Mn3FeP4 (Pm), +0.75% biaxial strain in the (010) plane | PBE | average volume per atom: 11.9 Å^3/atom
Zn5S3Se2 (R3m) | PET-MAD-S 1.6 (machine-learned potential) | ΔHf: -0.95 eV/atom
wurtzite aluminum nitride (P63mc) | PET-OMAD-S (machine-learned potential) | lowest ω_opt(Γ) (< 0 if imaginary): 224.3 cm⁻¹
C15 Mg2La | r2SCAN | average volume per atom: 28.2 Å^3/atom; vs experiment: volume 28.14 Å³/atom (diffraction)
C15 TaV2 (Fd-3m) | r²SCAN+D3(BJ)+SOC | density of states within about 0.2 eV of the Fermi energy: 1.285 states/eV per atom
TiWO5 (Amm2), +4.5% uniaxial strain along [001], other dimensions held | PBE (remark: doubtful) | density of states within about 0.2 eV of the Fermi energy: 0.072 states/eV per atom
In2O (Pn-3m) | PBE | density of states within about 0.2 eV of the Fermi energy: 0.542 states/eV per atom
Cs2LiGaCl6 (P4/mmm) | PBEsol | orientationally averaged effective hole mass (harmonic average): 1.499 m₀
SnGeSe2 (P4/mmm) | PBE | average volume per atom: 25.4 Å^3/atom
Li2TaNbO6 (Amm2) | PBE | a-axis length: 5.674 angstrom | length of lattice vector b: 6.635 angstrom | lattice parameter c: 7.633 angstrom | calculated density: 4.435 g/cm³ | nearest-neighbor distance averaged over all atoms: 1.912 angstrom | distance from lithium to the closest atom in its first coordination shell: 1.989 angstrom
yttrium orthoaluminate (R-3c) | HSE06 | calculated bandgap energy: 6.77 eV
CoNiGeSi (Pmn21), -1.5% axial strain in the [100] direction | rev-vdW-DF2 | density of states within about 0.2 eV of the Fermi energy: 0.383 states/eV per atom
zirconium orthosilicate (P-421m), external pressure of 2.5 GPa | PBEsol | average volume per atom: 10.1 Å^3/atom; vs experiment: ZrSiO4 (I41/amd) at ambient pressure: volume 10.90 Å³/atom (diffraction)
In2GaAlO6 (P-6m2), +0.75% axial strain in the [0001] direction | PBEsol | total energy per atom referenced to zero strain: 0.362 meV per atom | uniaxial normal stress (compression negative): 1.575 GPa
Bi2IBr (Cm), +4.5% shear strain between [100] and [010] | PBE+D3 | calculated bandgap energy: 0.40 eV; vs experiment: BiBr0.5I0.5 (alloy, C2/m): band gap 0.1 eV (77 K, laser ARPES on cleaved)
W2Mo2STe7 (Pm), +2% axial strain in the [100] direction | rev-vdW-DF2 (remark: doubtful) | orientationally averaged effective hole mass (harmonic average): 1.911 m₀
Sn3Si5 (R3m), +1% (0001) biaxial strain | PBE | a-axis length: 4.228 angstrom | lattice parameter c: 40.93 angstrom | calculated density: 3.905 g/cm³ | nearest-neighbor distance averaged over all atoms: 2.535 angstrom | distance from tin to the closest atom in its first coordination shell: 2.604 angstrom | d_max from Sn to its first coordination shell: 2.636 angstrom
CaLa2FeO6 (R-3) | PBEsol | magnetic moment: 0.20 μ_B/atom
CuPN2 (I-42d) | LDA | a-axis length: 4.372 angstrom | lattice parameter c: 7.745 angstrom | calculated density: 5.497 g/cm³ | nearest-neighbor distance averaged over all atoms: 1.745 angstrom; vs experiment: a = 4.503, c = 7.616 Å (powder X-ray diffraction)
Zn2SeTe (P3m1) | PBE | orientationally averaged effective hole mass (harmonic average): 0.197 m₀ | shear modulus (VRH average): 23.44 GPa | Young's modulus (Voigt–Reuss–Hill average): 60.49 GPa | stiffness matrix element C11: 81.06 GPa | stiffness matrix element C12: 34.92 GPa
CrMoN2 (Cm) | WC | density of states within about 0.4 eV of the Fermi energy: 0.539 states/eV per atom
6H-SiC (P63mc), started as P63mc | BLYP (remark: doubtful: it includes the strain energy of another functional's geometry) | ΔHf: -0.28 eV/atom; vs experiment: formation enthalpy -65.2 kJ/mol, or -0.338 eV/atom (6H, 298 K)
NbCu5 (R-3c) | MACE-MPA-0 (machine-learned potential) | average volume per atom: 13.3 Å^3/atom
rock-salt CrN (Fm-3m) | PBEsol (remark: not the ground state) | K0: 223 GPa; vs experiment: bulk modulus 257 GPa (powder, 300 K, synchrotron X-ray diffraction in a large-volume press)